DFT results

trigonal YHf2N3 (space group P-3m1) was studied in r²SCAN, where its atomic volume equals 12.4 Å³/atom.
triclinic Li4Pt(C6H4O2N)(C6H4O3N)3·4H2O (space group P1) was studied in r²SCAN+D4, where its atomic volume equals 9.5 Å³/atom.
orthorhombic NiTiF8 (space group Cmm2) (ISPIN = 1) was studied in r²SCAN+rVV10, where its atomic volume equals 11.5 Å³/atom.
monoclinic Li2IrO3 (space group C2/m) was studied in r²SCAN, where its atomic volume equals 8.9 Å³/atom.
Within optB86b-vdW, hexagonal Bi2Ge3Te6 (space group P63mc) is found to have an atomic volume of 30.7 Å³/atom. Experiment gives Bi2Ge3Te6 (R3m) a volume of 28.37 Å³/atom (diffraction).
Within r²SCAN, Zr24Sn7TeO64 (space group P-43m) is found to have an atomic volume of 11.3 Å³/atom.
Within r²SCAN+D4, monoclinic TeSO6 (space group P21) is found to have an atomic volume of 12.6 Å³/atom.
Within r²SCAN, triclinic Ag7CdZnGa7Te4S12 (space group P1) (ISPIN = 1) is found to have an atomic volume of 23.7 Å³/atom.